{"formula": "TiNiSi", "sg": "F-43m", "case": "at 10 GPa", "xc": "HSE", "calculated band gap [eV]": 1.11}
{"formula": "marcasite FeS2", "xc": "GGA-PBEsol", "bulk modulus [GPa]": 174, "experiment": "bulk modulus = 146.5 GPa (powder, high-pressure X-ray diffraction)"}
{"formula": "cubic InP", "sg": "F-43m, cubic", "case": "under 2 GPa", "xc": "GW (G0W0@PBE)", "calculated band gap [eV]": 1.38, "experiment": "InP (zinc blende, F-43m) at ambient pressure: band gap = 1.34 eV (300 K)"}
{"formula": "ordered Cd0.5Hg0.5S", "sg": "P-4m2, tetragonal", "xc": "PET-OMAD-S (machine-learned potential)", "bulk modulus [GPa]": 59}